crystal	symmetry	system	functional	remark	result	expt.
InGaAl4As6	C222	-	GFN1-xTB (tight binding)	-	longitudinal sound velocity vl (polycrystalline) 4.559 km/s; polycrystalline shear wave velocity 2.251 km/s; Debye temperature ΘD from the average sound velocity 266.0 K	-
Al3Ga2AsSb4	#8	-	LAK	-	energy of mixing ΔE_mix (reference states: Ga5AsSb4 and Al5AsSb4, both in space group Cm) 4.308 meV per atom	-
rhombohedral BiI3	R-3	sheet, 1 layer	DFT-LDA	-	ionization energy 6.71 eV	BiI3 (R-3): ionisation energy 6 eV (film, ultraviolet photoelectron spectroscopy)
1T-PtSe2	#164	-	rev-vdW-DF2	-	a-axis length 3.781 Å; unit-cell edge length c 4.997 Å	a = 3.724, c = 5.062 Å (trigonal, C6)
ordered Hf0.25Zr0.75C	#221	Nb_Hf, 1 in 4	GGA-PBEsol	-	a-axis length 4.643 Å; ⟨d⟩ from the doped site to its 6 NNs 2.288 Å; per-atom volume change ΔV/V0 -0.748 %	-
Nb2WCN2	#156	-	GGA-PBE	-	D(E) averaged from about 0.2 eV below to about 0.2 eV above EF 0.187 states/eV per atom; Voigt–Reuss–Hill shear modulus 220.6 GPa; Young's modulus (Voigt–Reuss–Hill average) 541.0 GPa; elastic modulus C11 589.1 GPa; elastic modulus C12 221.0 GPa; elastic modulus C13 143.6 GPa	-
TaNbO5	#6	P_O (site 5 of 5), 1 in 20	GGA-PBE	-	a-axis length 3.862 Å; b lattice parameter 3.835 Å; unit-cell edge length c 6.936 Å; ⟨d⟩ from the doped site to its 2 NNs 2.561 Å; per-atom volume change ΔV/V0 1.987 %	-
Au3AgIn(11-20) surface	#156	9.2 Å film	GGA-PBEsol	-	electron work function 4.75 eV	-
GeSc2Se2Te2(010) surface	#44	5.7 Å film	r²SCAN	doubtful: it includes the strain energy of another functional's geometry	specific surface energy 0.21 J m-2	-
Ga3AlP3As	R3m	-	GGA-PBEsol	-	a-axis length 3.888 Å; unit-cell edge length c 38.12 Å; ρ 4.032 g/cm3; mean nearest-neighbor separation 2.366 Å; shortest nearest-neighbor distance 2.349 Å	-
Sn6Ge3Si5	#1	Sn_Si (q = 0) (next to 2 Si and 2 Sn), 28-atom cell	DFT-LDA	-	D(E) averaged from about 0.4 eV below to about 0.4 eV above EF 0.097 states/eV per atom	-
MgSiO3(001) surface	#12	22.1 Å film	GGA-PBEsol	-	mean nearest-neighbor separation 1.701 Å; distance between the top and bottom atomic planes of the slab 20.96 Å; shortest nearest-neighbor distance 1.589 Å	-
BiSbSeTe2	-	ultrathin sheet	WC	-	ionization energy 5.24 eV	-
AgCuI2(11-20) surface	#156	10.8 Å film	HSE	-	EA 3.18 eV	-
MgZn2S3	-	(010)-oriented slab, about 12 Å thick ({110} on the underlying cubic axes), with Se for the outermost S	PBE0@PBE	-	EA 2.65 eV	-
InTe	-	(001)-oriented slab, about 9 Å thick	GGA-PBE	-	D(E) averaged from about 0.2 eV below to about 0.2 eV above EF 0.421 states/eV per atom	-
Ge3C	#156	-	DFT-LDA	-	a-axis length 3.577 Å; unit-cell edge length c 12.00 Å; ρ 5.744 g/cm3; mean nearest-neighbor separation 2.126 Å; shortest nearest-neighbor distance 1.974 Å	-
Ge3Si3N8	P31c	neutral H interstitial, 28-atom cell	HSE03	doubtful	total spin moment per cell 0.490 μ_B; max. atomic spin moment ms 0.037 μ_B	-
CoPtSi4(11-20) surface	#166	7.8 Å film	GGA-PBE	-	electron work function 5.01 eV	-
GeO2(110) surface	#20	4.4 Å film	GGA-PBEsol	-	specific surface energy 0.37 J m-2	-
Co2PtNi	#65	-	SevenNet-0 (machine-learned potential)	-	mean atomic volume 12.2 A^3/atom	-
W3MoTe8	Pm	-	PBE+D3(BJ)	-	a-axis length 6.273 Å; b lattice parameter 3.485 Å; unit-cell edge length c 13.54 Å; ρ 9.359 g/cm3; mean nearest-neighbor separation 2.743 Å; β (conventional cell) 91.45 degrees	-
ordered Hf0.5Ti0.5O2	#113	Hf_Ti (q = 0), 24-atom cell	GGA-PBE	-	mean outward relaxation of the nearest neighbours around the defect 0.082 Å; maximum atomic displacement in the host lattice 0.120 Å	-
ZrSiC2(10-10) surface	#186	11.7 Å film	GGA-PBE	doubtful: the cells may differ in a second way, such as a distortion that only some of them made, so their differences needn't come from the stated change	specific surface energy 1.30 J m-2	-
ZrTi3N4	P4/mmm	(110) surface, 4.3 Å film	GGA-PBEsol	-	D(E) averaged from about 0.2 eV below to about 0.2 eV above EF 0.464 states/eV per atom	-
Sr2ZrTiO6	#225	-	DFT-LDA	-	enthalpy of formation -3.63 eV/atom	-
ordered Si0.5Sn0.5(100) surface	#25	10.7 Å film, hydrogen-capped	GGA-PBE	-	surface energy referenced to the bulk and molecular H2 0.201 J m-2	-
Ti2CN	Pmmn	(001) surface, 18.1 Å film	r²SCAN	doubtful: it includes the strain energy of another functional's geometry	specific surface energy 4.00 J m-2	-
Ga2CO(11-20) surface	#160	8.2 Å film	GGA-PBE	-	EA 4.90 eV	-
Ni2GaAs(100) surface	#31	6.9 Å film	GGA-PBEsol	doubtful: it includes the strain energy of another functional's geometry	specific surface energy 1.48 J m-2	-
ordered AlP0.75As0.25	#160	-	GGA-PBEsol	-	a-axis length 3.905 Å; unit-cell edge length c 38.27 Å; ρ 2.719 g/cm3; mean nearest-neighbor separation 2.378 Å; shortest nearest-neighbor distance 2.368 Å	-
YSc2N3(010) surface	#71	7.0 Å film	SevenNet-0 (machine-learned potential)	-	specific surface energy 1.15 J m-2	-